DFT results

Formula & Symmetry & System & Theory & Remark & Result & experiment \\
\hline
SmMnSi & P4/nmm & - & r2SCAN meta-GGA & - & transmittance of daylight through a film 10 nm thick 26 %; plasmonic quality −ε1/ε2 at 633 nm 0.00; reflectance at 633 nm 50 %; contrast of the reflectance between polarisations at 633 nm 5 points; mean ε2 of the transitions between bands from 800 to 2500 nm 24.6; mean absorption of a small sphere in water from 700 to 1350 nm 4.2 μm² per μm³ & - \\
CsAsTe$_{2}$ & #14 & (102) surface plane & r2SCAN+rVV10 & perhaps lowered by a distortion & surface energy 0.2 J/m² & - \\
Sr$_{4}$Ga$_{3}$Ge & #38 & - & r2SCAN meta-GGA & - & bulk modulus 34 GPa & - \\
AgC$_{2}$O$_{2}$ & #14 & (111) surface plane & r2SCAN+rVV10 & - & surface energy 0.4 J/m² & - \\
Ag2MgSnSe4 & P-42m & - & AMSET without the carriers' screening of phonons (r2SCAN's bands fitted to HSE06's, with spin-orbit coupling) & - & mobility of electrons at 600 K by AMSET 121 cm²/(V s); peak power factor with electrons at 600 K by AMSET 10.3 μW/(cm K²); Seebeck coefficient with 10¹⁹ electrons per cm³ at 600 K by AMSET -241 μV/K; peak figure of merit with electrons at 600 K for an assumed lattice 0.45; mobility of electrons at 600 K by AMSET along the second-best axis 124 cm²/(V s); rate at which polar phonons scatter electrons in the pure crystal at 600 K 62.5 per ps & - \\
stannite Ag$_{2}$CdGeSe$_{4}$ & #121 & - & HSE06 hybrid DFT & - & net magnetic moment 0.0 μB per atom & - \\
RbLiHgTe$_{2}$ & #119 & - & r2SCAN+rVV10 & - & formation energy -0.9 eV per atom & - \\
olivine-type CaMnSiO$_{4}$ & - & - & Boltzmann equation in r2SCAN+U & - & share of the lattice thermal conductivity that is tunnelling between modes at 300 K by the Boltzmann equation in r2SCAN+U 8.62 %; mean width of the phonons, as a share of their frequency, in r2SCAN+U at 300 K 2.4 % & - \\
ZnBeSe$_{2}$ & #122 & - & r2SCAN+rVV10 & - & shear modulus 41 GPa; Young's modulus 105 GPa & - \\
Na$_{3}$BS$_{3}$ & #15 & - & r2SCAN+rVV10 & - & volume 20 Å³ per atom & volume = 20.90 Å³/atom (diffraction) \\
LaInO & #129 & - & r2SCAN meta-GGA & - & bulk modulus 62 GPa & - \\
Mg2NiTa2O8 & C2/c & - & r2SCAN+U, with HSE06's ε∞ & - & highest vibration at Γ, with the longitudinal shift 865 cm⁻¹ & - \\
brownmillerite Sr2In2O5 & Ima2 & - & HSE06 hybrid DFT & - & volume 16 Å³ per atom & volume = 15.46 Å³/atom (diffraction) \\
MgHf3N4 & R-3m & - & r2SCAN meta-GGA & - & mean linear thermal expansion at 300 K in the full quasi-harmonic approximation by r2SCAN 8.4 10⁻⁶/K; share of the positive part of the expansion at 300 K that modes with a negative Grüneisen parameter cancel, by r2SCAN 0.00 % & - \\
SrGa$_{2}$O$_{4}$ & #173 & - & r2SCANh & - & static dielectric constant 11 & SrGa2O4 (P21/c): static permittivity = 9.2 (ceramic, microwave frequency, sintered at 1275 C) \\
LaMg$_{2}$Bi$_{2}$ & #164 & - & r2SCAN meta-GGA & - & ratio of the second-greatest to the greatest of the three principal plasma energies 1; share of sunlight that a flat surface absorbs 59 %; transmittance of daylight through a film 10 nm thick 29 %; plasmonic quality −ε1/ε2 at 633 nm 0.00; reflectance at 633 nm 41 %; contrast of the reflectance between polarisations at 633 nm 8 points & - \\
CuCdAlS3 & Cm & - & r2SCAN meta-GGA & - & shear modulus 28 GPa; Young's modulus 74 GPa & - \\
arsenopyrite-type RhP$_{2}$ & - & - & HSE06 hybrid DFT & - & formation energy -0.9 eV per atom & - \\
Pb$_{2}$ZrTiO$_{6}$ & #225 & (210) surface plane & r2SCAN meta-GGA & - & surface energy 0.9 J/m² & - \\
Bi$_{2}$Cu$_{5}$B$_{4}$O$_{14}$ & #2 & - & r2SCAN+U & without scattering by spins & lattice thermal conductivity along a at 300 K by the Boltzmann equation in r2SCAN+U 1.58 W/(m K); lattice thermal conductivity along b at 300 K by the Boltzmann equation in r2SCAN+U 1.92 W/(m K); lattice thermal conductivity along c at 300 K by the Boltzmann equation in r2SCAN+U 1.87 W/(m K); lattice thermal conductivity in its best direction at 300 K by the Boltzmann equation in r2SCAN+U 2.44 W/(m K); mean lattice thermal conductivity with one isotope of each element at 300 K by the Boltzmann equation in r2SCAN+U 1.83 W/(m K) & - \\
Mg2GeO4 & Fd-3m & temperature: 300, mass of: Ge, mass: 28.1 & Boltzmann equation in r2SCAN, with Ge's mass set to 28.1 & - & share of the lattice thermal conductivity that is tunnelling between modes at 300 K by the Boltzmann equation in r2SCAN, with one element's mass changed 2.24 %; share of the heat-carrying phonons' scattering that is by four-phonon collisions at 300 K by the Boltzmann equation in r2SCAN, with one element's mass changed 3.7 %; free path beyond which half of the heat is carried at 300 K by the Boltzmann equation in r2SCAN, with one element's mass changed 77.0 nm; lattice thermal conductivity along a at 300 K by the Boltzmann equation in r2SCAN, with one element's mass changed 42.43 W/(m K); lattice thermal conductivity along b at 300 K by the Boltzmann equation in r2SCAN, with one element's mass changed 42.43 W/(m K); lattice thermal conductivity along c at 300 K by the Boltzmann equation in r2SCAN, with one element's mass changed 42.43 W/(m K) & - \\
AgCrO4 & P-1 & temperature: 300 & Boltzmann equation in PET-OMat, on a structure that the potential relaxed and DFT didn't & without scattering by spins & mean lattice thermal conductivity at 300 K by the Boltzmann equation in a learned potential 1.83 W/(m K); lattice thermal conductivity in its best direction at 300 K by the Boltzmann equation in a learned potential 2.56 W/(m K); lattice thermal conductivity in its worst direction at 300 K by the Boltzmann equation in a learned potential 0.59 W/(m K); ratio of the best direction's lattice thermal conductivity to the worst's at 300 K by the Boltzmann equation in a learned potential 4.31; mean lattice thermal conductivity with one isotope of each element at 300 K by the Boltzmann equation in a learned potential 1.83 W/(m K); lattice thermal conductivity along a at 300 K by the Boltzmann equation in a learned potential 1.32 W/(m K) & - \\
Ag$_{6}$(TeO$_{6}$)(O$_{2}$) & #148 & (10$\bar{1}$1) surface plane & r2SCAN meta-GGA & - & work function 5.3 eV & - \\
BiSb$_{3}$Se$_{6}$ & #11 & temperature: 300 & DFT (PBEsol) & - & lattice thermal conductivity in its best direction at 300 K by the Boltzmann equation in PBEsol 0.94 W/(m K); mean lattice thermal conductivity with one isotope of each element at 300 K by the Boltzmann equation in PBEsol 0.58 W/(m K); share of the heat-carrying phonons' scattering that is by four-phonon collisions at 300 K by the Boltzmann equation in PBEsol 11.9 %; free path beyond which half of the heat is carried at 300 K by the Boltzmann equation in PBEsol 3.5 nm; lattice thermal conductivity along a at 300 K by the Boltzmann equation in PBEsol 0.49 W/(m K); lattice thermal conductivity along b at 300 K by the Boltzmann equation in PBEsol 0.94 W/(m K) & - \\